At the HSE06@PBE level, a 2D sheet of InS (+1.5% in-plane uniaxial strain perpendicular to the shortest lattice vector, other dimensions fixed) shows a theoretical lowest direct band-gap energy E_dir of 2.349 eV.

At the PBE0@PBE level, Ga2PAs (P3m1, No. 156) ((0001) biaxial strain, ε = -3%) shows a theoretical lowest direct band-gap energy E_dir of 2.599 eV. In the lab, GaP0.5As0.5 (alloy, F-43m) shows a smallest direct gap of 2.04 eV (polycrystal, 1e+17 carriers per cm³, 300 K, electroreflectance).

According to HSE06@PBE, InAl2P2As (Imm2) (on the lattice of GaAl2P2As) has a theoretical lowest direct band-gap energy E_dir of 1.774 eV.

According to HSE06@PBE, rocksalt LiF (uniaxial strain ε = -0.5% along [001]) has a theoretical lowest direct band-gap energy E_dir of 11.06 eV. Experiment gives unstrained LiF (Fm-3m) an optical gap of 12.6 eV (lowest exciton).

At the HSE06@PBE level, tetragonal NaTaO3 (P4/mbm, No. 127) shows a theoretical lowest direct band-gap energy E_dir of 4.548 eV. Experimentally, NaTaO3 (perovskite, Pnma) has a band gap of 4.0 eV (approximate).

At the PBEsol level, Sr4ZrHf3O12 (Pmmm, No. 47) (at 2 GPa) shows a theoretical lowest direct band-gap energy E_dir of 3.655 eV.

At the PBEsol level, CdSnO3 (R32) (+3% biaxial strain in the (11-20) plane) shows a theoretical lowest direct band-gap energy E_dir of 0.297 eV. Measurements on unstrained CdSnO3 (Pnma) find a band gap of 3.0 eV (powder).

According to PW91, antifluorite Na2Se has a theoretical lowest direct band-gap energy E_dir of 2.112 eV.

At the LDA level, GaAlO3 (R32) (+1% biaxial strain in the (0001) plane) shows a theoretical lowest direct band-gap energy E_dir of 4.052 eV. Experimentally, GaAlO3 (alloy, R-3c) has a band gap of 6.45 eV (film, XPS energy-loss onset).

According to LDA, WSSe (R3m) has a theoretical lowest direct band-gap energy E_dir of 1.859 eV. As measured, WSSe (alloy, P63/mmc) has an optical gap of 1.77 eV (1 layer, micro-photoluminescence peak).

According to PBE, InGa2P3 (Imm2, No. 44) ((001) biaxial strain, ε = -2%) has a theoretical lowest direct band-gap energy E_dir of 1.352 eV.

According to HSE06@PBE, Hf2SnGeO8 (Immm, No. 71) (uniaxial strain ε = +1.2% along [100]) has a theoretical lowest direct band-gap energy E_dir of 3.769 eV.

At the PBE+D3 level, AgCuO (Cmme, No. 67) (at 2.5 GPa) (remark: doubtful: it relaxed to a cell whose proportions differ from the given one's by over 8%) shows a theoretical lowest direct band-gap energy E_dir of 0.454 eV.

At the HSE06@PBE level, Zn3SSeTe (P3m1, No. 156) ((0001) biaxial strain, ε = +0.75%) shows a theoretical lowest direct band-gap energy E_dir of 1.117 eV.

At the GW (G0W0@PBEsol) level, BaPbHf2O6 (Pmm2) shows a theoretical lowest direct band-gap energy E_dir of 4.722 eV.

At the PBE0@PBE level, GeF2 (Pnma) (+3% biaxial strain in the (010) plane) shows a theoretical lowest direct band-gap energy E_dir of 6.326 eV.

At the LDA level, Ruddlesden-Popper Sr2ZrO4 ((001) biaxial strain, ε = -4.5%) shows a theoretical lowest direct band-gap energy E_dir of 3.670 eV.

According to PBE0@PBE, BaPb2As2O8 (P1, No. 1) ((010) biaxial strain, ε = -2%) has a theoretical lowest direct band-gap energy E_dir of 5.864 eV.

According to PBEsol+D3, MgHgSeTe (Pmm2, No. 25) has a theoretical lowest direct band-gap energy E_dir of 0.683 eV.

According to HSE06@PBE, cubic perovskite RbMgF3 (Pm-3m, No. 221) has a theoretical lowest direct band-gap energy E_dir of 9.286 eV.

At the HSE06@PBE level, Mg2AlTaO6 (Fm-3m, No. 225) shows a theoretical lowest direct band-gap energy E_dir of 3.208 eV.

At the PBEsol level, In2GaAlN4 (I-4) (+3% shear strain between [100] and [001]) shows a theoretical lowest direct band-gap energy E_dir of 0.871 eV.

At the HSE06 level, BaSr2TiCrO8 (R3m, No. 160) shows a theoretical lowest direct band-gap energy E_dir of 2.744 eV.

According to GW (G0W0@PBEsol), Ge3Si5 (Cmm2, No. 35) (uniaxial strain ε = +0.8% along [010]) has a theoretical lowest direct band-gap energy E_dir of 0.755 eV.

At the HSEsol level, Cu2InGaO4 (P-3m1, No. 164) shows a theoretical lowest direct band-gap energy E_dir of 2.677 eV.

At the HSE06@PBE level, cubic HfO2 (Fm-3m, No. 225) shows a theoretical lowest direct band-gap energy E_dir of 5.687 eV. In experiments on HfO2 (monoclinic, P21/c), the smallest direct gap is 5.61 eV (powder, 300 K, diffuse reflectance).

At the HSE06@PBE level, SiO2 (Cc, No. 9) shows a theoretical lowest direct band-gap energy E_dir of 7.355 eV. As measured, SiO2 (P42/mnm) has an optical gap of 8.75 eV (single crystal, 290 K, optical absorption threshold).

According to GW (G0W0@PBE), SnPtS4 (P-3m1) (+1.5% biaxial strain in the (0001) plane) has a theoretical lowest direct band-gap energy E_dir of 1.735 eV.

At the mBJ level, MgIr2O4 (Fd-3m, No. 227) (+3% (001) biaxial strain, out-of-plane dimension fixed) shows a theoretical lowest direct band-gap energy E_dir of 2.427 eV.

At the PBEsol level, a 2D sheet of GeSnS2Se2 (uniaxial strain of +2.4% parallel to the shortest primitive vector, no Poisson relaxation) shows a theoretical lowest direct band-gap energy E_dir of 0.609 eV.

According to HSE06, Sc2F3Br3 (R3, No. 146) has a theoretical lowest direct band-gap energy E_dir of 4.650 eV.

According to LDA, Mg2SSe (P3m1) has a theoretical lowest direct band-gap energy E_dir of 2.499 eV.